DFT results

At the PET-OMat-S (machine-learned potential) level, trigonal ordered CdS<sub>0.25</sub>Te<sub>0.75</sub> [P3m1, trigonal] shows a bulk elastic modulus of 37 GPa.
At the DFT-PBEsol level, tetragonal Ti<sub>2</sub>RuGe<sub>2</sub> [P4/mbm, tetragonal] shows a second-order elastic constant C<sub>33</sub> of 211.2 GPa, a second-order elastic constant C<sub>44</sub> of 106.3 GPa, a ν<sub>H</sub> of 0.271, an isotropic aggregate V<sub>P</sub> of 6.254 km/s, a v<sub>t</sub> (polycrystal) of 3.505 km/s and a Debye temperature from elastic wave velocities of 469.9 K.
At the DFT-r2SCAN level, sigma-Ta<sub>2</sub>Al [P4<sub>2</sub>/mnm, tetragonal] (+1% uniaxial strain along [100]) shows a V/N of 17 Å³ per atom.
According to rVV10, tetragonal CS<sub>2</sub> [P4<sub>2</sub>/mnm, tetragonal] (remark: without LO-TO splitting) has an ω<sub>max</sub>(Γ) of 1478 cm-1. Experiment gives CS2 (Cmce) a highest zone-centre phonon of 1530 cm⁻¹ (ATR infrared).
According to optB88-vdW, tetragonal C [I4/mmm, tetragonal] has a V/N of 7 Å³ per atom. Experimentally, C (Fd-3m) has a volume of 5.67 Å³/atom (323 K, diffraction).
According to PET-MAD-S 1.6+D3(BJ) (machine-learned potential), monoclinic C<sub>7</sub>H<sub>10</sub>O<sub>5</sub> [P2<sub>1</sub>, monoclinic] has a V/N of 9 Å³ per atom. In the lab, C7H10O5 (P21) shows a volume of 9.03 Å³/atom (100 K, diffraction).
According to optB88-vdW, monoclinic VFe<sub>5</sub>S<sub>8</sub> [Pm, monoclinic] has a density of electronic states g(E) within roughly 0.4 eV on either side of the Fermi level of 0.776 states/eV per atom.
At the DFT-PBEsol level, monoclinic Ag<sub>2</sub>HgGeTe<sub>2</sub>S<sub>2</sub> [C2, monoclinic] shows an enthalpy of formation of -0.1 eV atom⁻¹.
At the DFT-HSE06 level, Pd7Al [Fm-3m] shows an enthalpy of formation of -0.4 eV atom⁻¹.
According to DFT-PBEsol, cubic HfVF<sub>6</sub> [Fm-3m, cubic] has a ν<sub>H</sub> of 0.320.
According to LAK, cubic RbKNaCuF<sub>6</sub> [F-43m, cubic] has an enthalpy of formation of -2.7 eV atom⁻¹.
At the DFT-PBEsol level, Bi2S3 [Pccn] (+0.8% biaxial strain in the (001) plane) shows a computed E<sub>g</sub>^dir of 1.332 eV. Experimentally, Bi2S3 (Pnma) has a smallest direct gap of 1.7 eV (electrodeposited film).
According to DFT-r2SCAN, monoclinic Ag<sub>8</sub>Cu [C2/m, monoclinic] has a density of electronic states g(E) within roughly 0.2 eV on either side of the Fermi level of 0.234 states/eV per atom.
At the TM level, rhombohedral Cs<sub>3</sub>MoO<sub>3</sub>Cl<sub>3</sub> [R3, rhombohedral] shows a computed E<sub>g</sub>^dir of 3.576 eV.
According to DFT-PBEsol, Pd3Pt3Ge8 [Pm] (Pm order with 50% unlike pairs) has a V/N of 17 Å³ per atom.
At the LDA (VWN) level, orthorhombic LaPtGa<sub>2</sub> [Cmmm, orthorhombic] shows a density of electronic states g(E) within roughly 0.2 eV on either side of the Fermi level of 0.576 states/eV per atom.